Ca2Ru3O8 (C2/m) was studied in PBEsol (remark: doubtful), where its mean atomic volume equals 12.1 Å³/atom.
Within r2SCAN+D3(BJ), Cu8In (I4/mmm) is found to have a mean atomic volume of 12.2 Å³/atom.
Within r2SCAN, SrIrRh2Ga4 (R-3m) is found to have a mean atomic volume of 17.9 Å³/atom.
Pd2Au (C2/c) was studied in EAM (force field), where its mean atomic volume equals 15.5 Å³/atom.
CuIrS2 (C2/m) was studied in PBEsol, where its mean atomic volume equals 16.3 Å³/atom.
ordered Hf0.5Zr1.5Pd (P4mm) was studied in r2SCAN, where its mean atomic volume equals 19.8 Å³/atom.
Within r2SCAN, cadmium sulfide (Pmmn) is found to have a mean atomic volume of 27.7 Å³/atom. In experiments on CdS (F-43m), the volume is 24.81 Å³/atom (diffraction).
zinc selenide (Pmmn) was studied in HSE06, where its mean atomic volume equals 25.2 Å³/atom. Experimentally, ZnSe (F-43m) has a volume of 22.55 Å³/atom (diffraction).
Within HSE06, Ba2Ca2SbBiS (I4mm) is found to have a mean atomic volume of 35.9 Å³/atom.
Within r2SCAN, Ti6AsPO (Cm) is found to have a mean atomic volume of 14.2 Å³/atom.
Within r2SCAN-L, MgYCo2Cu2 (Imm2) is found to have a mean atomic volume of 14.8 Å³/atom.
Within r2SCAN, Ba2RhNi (R3m) is found to have a mean atomic volume of 34.1 Å³/atom.
GaAl2AsSb2 (I-4m2) was studied in PBEsol, where its mean atomic volume equals 26.7 Å³/atom.
chalcopyrite zinc germanium phosphide was studied in MACE-MPA-0 (machine-learned potential), where its mean atomic volume equals 20.6 Å³/atom. In experiments on ZnGeP2 (I-42d), the volume is 20.05 Å³/atom (diffraction).
ScIBr (P21/m) was studied in rVV10, where its mean atomic volume equals 30.2 Å³/atom.
Ba2Ca2Cd2AsPBi2 (Cm) was studied in SevenNet-0 (machine-learned potential), where its mean atomic volume equals 31.9 Å³/atom.
Within PET-MAD-S 1.6 (machine-learned potential), Pb3SnSe4 (C2/m) is found to have a mean atomic volume of 29.1 Å³/atom.
InAl2B2As5 (Cm) was studied in PBEsol, where its mean atomic volume equals 19.6 Å³/atom.
Sc2VAsO8 (I-4m2) was studied in PET-MAD-S 1.6 (machine-learned potential), where its mean atomic volume equals 11.7 Å³/atom.
NaCoF3 (Pnma) was studied in HSE06 (remark: not the ground state), where its mean atomic volume equals 11.9 Å³/atom. As measured, NaCoF3 (Pnma) has a volume of 11.83 Å³/atom (293 K, diffraction).
Ba4GeBr4 (P-1) was studied in PET-OMAD-S (machine-learned potential), where its mean atomic volume equals 42.6 Å³/atom.
Within PBEsol, Y4CoAg (C2/c) is found to have a mean atomic volume of 24.6 Å³/atom.
BeCd4Te5 (Imm2) was studied in HSE06, where its mean atomic volume equals 32.4 Å³/atom.
Mn4VPtC2 (Immm) was studied in MACE-MPA-0 (machine-learned potential) (remark: doubtful: it relaxed to a cell whose proportions differ from the given one's by over 8%), where its mean atomic volume equals 10.5 Å³/atom.